FeMo7S16 (P-6m2); r2SCAN+rVV10; volume 18.0 Å³/atom
Y8CrV7O32 (I-4); B3LYP; volume 12.1 Å³/atom
MgCr2F12 (R-3); r2SCAN+rVV10; volume 11.8 Å³/atom
TiRuSi (Ima2); r²SCAN; volume 14.1 Å³/atom; vs measured: volume 14.16 Å³/atom (diffraction)
La2InN (Cmcm); r²SCAN; volume 24.4 Å³/atom
DyTcFe (Imma); r²SCAN; volume 17.4 Å³/atom
ZrCoGe (Pnma); r²SCAN; volume 15.6 Å³/atom
Zr5Sn3N (P63/mcm); r²SCAN; volume 19.9 Å³/atom
Mg2CdO3 (P-3m1); HSEsol; volume 10.3 Å³/atom
MnNi14Al (P4/mmm); r²SCAN; volume 10.8 Å³/atom
Au3InSb2 (Cmcm); r2SCAN+rVV10; volume 22.9 Å³/atom
TiVO3 (R3c); r²SCAN; volume 10.2 Å³/atom
Ba3Ge5 (Cmcm); LDA; volume 26.8 Å³/atom
Co4Al3Ge (Pmmm); r²SCAN; volume 11.5 Å³/atom
MgGa2S4 (Imma); r²SCAN; volume 19.1 Å³/atom; vs measured: MgGa2S4 (C2/c): volume 20.81 Å³/atom (diffraction)
La3Ga3Al2SnO14 (P321); r²SCAN; volume 13.1 Å³/atom